Computed values

HSEsol gives C14 TaFe2 a Ta spin moment of 0.48 Bohr magnetons and a Fe spin moment of 2.96 Bohr magnetons.

rVV10 predicts that α-lanthanum sesquisulfide has an enthalpy of formation of -2.31 eV atom⁻¹. When it is measured, the formation enthalpy is -1287 kJ/mol (orthorhombic).

r²SCAN predicts that hexagonal Pt2B (No. 194) has an enthalpy of formation of -0.20 eV atom⁻¹.

r²SCAN predicts that tetragonal Ba2TbNbO6 (No. 87) (remark: of the electrons alone, at long wavelengths) has a Δn of 0.00947.

optB88-vdW gives TmAu2 (I4/mmm) an enthalpy of formation of -0.96 eV atom⁻¹.

vdW-DF2 gives monoclinic lead sesquioxide (No. 14) an enthalpy of formation of -1.16 eV atom⁻¹. Experimentally, Pb2O3 (P21/c) has a formation enthalpy of -491.7 kJ/mol (298 K).

HSEsol gives BaSm2Ti4O12 (Pm) (remark: 4f levels left out) a calculated minimum direct band gap of 3.83 eV.

HSE06 gives SnP2S6 (R3) an a-axis lattice constant of 6.071 Å and a c-axis lattice parameter of 22.073 Å. Experiment gives it a = 5.999, c = 19.424 Å (layered rhombohedral R3, hexagonal setting).